First-principles data

crystal, symmetry, system, observed, functional, remark, calculated maximum gap around the Fermi energy [eV], calculated E_gap (HOMO-LUMO) [eV]
CsCuZnSe2, Cmme, "S-for-Se substitution, 6.25% S-doped", -, optB88-vdW, -, 1.797, 1.797
delafossite silver gallate, R-3m, -, "band gap 2.5 eV (3-layer polytype, powder, diffuse reflectance)", DFT-HSE06, -, 2.062, 2.062
SrCa2WN4, Pmn21, -, -, revM06, -, 5.097, 5.097
tetragonal LaVO4, I41/amd, "Al substituting for V, 1 in 8", "undoped LaVO4 (monoclinic monazite, P21/c): band gap 3.5 eV (powder)", DD-r2SCANH, "doubtful: the run may have ended in a false, metastable or unconverged electronic or spin state", 3.007, 0.000